{"formula": "tetragonal BaZrO₃", "sg": "P4mm, tetragonal", "case": "pressurized to 8 GPa", "xc": "PET-OMAD-S+D3(BJ) (machine-learned potential)", "volume per atom [Å³ per atom]": 14, "lab value": "BaZrO3 (Pm-3m) at ambient pressure: volume = 14.73 Å³/atom (diffraction)"}